DFT (r2SCAN) gives CaZn2Ge2 (I4/mmm) a mean atomic volume of 19 Å³ per atom. In experiments on it, the volume is 19.23 Å³/atom (diffraction). DFT (PBEsol) gives Li2Ta3N5 (#12) a net spin moment of 0.0 Bohr magnetons per atom.